C6H18CoHgN4Sb2Se5 (P-1): calculated and measured properties

Volume. Experiment gives 12.55 Å³/atom (296 K, diffraction). Calculations give 12.34 Å³/atom with r2SCAN+rVV10.